Calculated properties

WS2 with 50% WSe2, doped with 10^19.6 cm⁻³ Nb, grown at 1050 °C with anion share 0.7 was studied in our DFT code (r2SCAN), where its log10 of the holes per cm³ equals 19.31, its acceptor level equals 0.0960 eV, its log10 of the solubility per cm³ equals 20.93 and its supersaturation equals -0.804 eV.
alpha-AlLiO₂ was studied in evGW0, where its theoretical band gap equals 10.07 eV.
{Ca₈Lu₄}[Hf₈](Al₁₂)O₄₈ (dopant: Ce) was studied in VASP (LDA), where its lattice constant of the host equals 12.242 Å and its emission energy equals 2.878 eV.
an atom of indium dislodged from its site in an AlAs lattice held at +2.3% strain was studied in VASP (LDA), where its displacement threshold equals 9.99 eV, its energy of the Frenkel pair equals 5.23 eV, its barrier against return equals 0.303 eV and its pair's relaxation volume equals -1.27 Å³.
Pd2CuAg5 [I4mm] was studied in DFT (r2SCAN), where its shear modulus equals 36 GPa and its Young's modulus equals 100 GPa.
Experiment gives MgGeO3 (Pbca) an optical gap of 5.68 eV (polycrystal, 295 K, diffuse reflectance). ilmenite-type MgGeO3 [R-3] was studied in hybrid DFT (HSE06), where its theoretical least direct gap equals 6.08 eV.
Within r2SCAN+U, CsCo3O6 [P-31m] is found to have a largest atomic moment of 1.05 μB, a magnetisation of 0.00 T and a lead of parallel spins over the best other order of -18 meV per magnetic atom.
cubic TiOs₂Si [Fm-3m, No. 225] was studied in DFT (r2SCAN), where its shear modulus equals 157 GPa and its Young's modulus equals 400 GPa.
The (0001) surface of HgCd2Cl6 [R-3m] was studied in r2SCAN+rVV10, where its ionization potential equals 7.93 eV.
Experiment gives PtS (P42/mmc) a formation enthalpy of -81.6 kJ/mol (cooperite). tetragonal PtS [P4₂/mmc, No. 131] was studied in DFT (r2SCAN), where its formation energy equals -0.55 eV per atom.
Within hybrid DFT (HSE06), monoclinic Sn₂Na₂S₃ [C2/c, No. 15] is found to have a theoretical band gap of 1.47 eV.
tetragonal U₂O₂TeS [P4mm, No. 99] was studied in DFT (r2SCAN), where its density equals 9.50 g/cm³, its cohesive energy equals 6.24 eV/atom and its states at Fermi level equals 0.08 per eV per atom.